DFT results

[LDA] trigonal ScGaSb₂ (space group P3m1), on the lattice of AlGaSb2: calculated smallest direct gap = 0.848 eV
[r2SCAN] orthorhombic BaSnHf₂O₆ (space group Pmm2), +1.6% biaxial strain in the (001) plane, other dimensions held: calculated smallest direct gap = 3.503 eV
[HSE06@PBE] GeSiO4 (space group P21), +1.6% biaxial strain in the (001) plane: calculated smallest direct gap = 6.074 eV
[PBE0@PBE] tetragonal Zr₅SiN₈ (space group I4̄): calculated smallest direct gap = 3.186 eV
[revPBE+D3(BJ)] tetragonal BiOCl (space group P4/nmm), at 4 GPa: calculated smallest direct gap = 3.037 eV; vs experimental value: BiOCl (P4/nmm) at ambient pressure: smallest direct gap = 3.5 eV (298 K, optical absorption)
[PBE] trigonal SrMg₂FeH₈ (space group P3̄m1): calculated smallest direct gap = 1.810 eV
[PBEsol] orthorhombic Mg₂Cd₂SeTe₃ (space group Amm2): calculated smallest direct gap = 1.027 eV
[HSE06@PBE] orthorhombic Sn₃GeO₈ (space group Pmmm), -1.5% biaxial strain in the (001) plane: calculated smallest direct gap = 2.897 eV
[HSE06@PBE] AlH3 (space group Pnnm), -4.5% biaxial strain in the (010) plane, other dimensions held: calculated smallest direct gap = 4.772 eV; vs experimental value: unstrained AlH3 (R-3c): optical gap = 3.72 eV (powder, UV-vis diffuse reflectance absorption edge)
[HSE06] rhombohedral B₅P₃As₂ (space group R3m): calculated smallest direct gap = 3.512 eV
[HSE06] rhombohedral CdSiN₂ (space group R3m): calculated smallest direct gap = 0.564 eV
[HSE06] Sn4AsF4Cl (space group Cm): calculated smallest direct gap = 1.093 eV
[r2SCAN+D4] Rb6ClBr5 (space group C2/m), +1% biaxial strain in the (100) plane: calculated smallest direct gap = 4.861 eV
[LDA] GaAlN2 (space group P3m1): calculated smallest direct gap = 2.816 eV
[r2SCAN] monoclinic YGa₂AlN₄ (space group Pm): calculated smallest direct gap = 2.344 eV
[HSE03] CuAlI₄, freestanding sheet, -0.5% biaxial strain in its plane: calculated smallest direct gap = 1.731 eV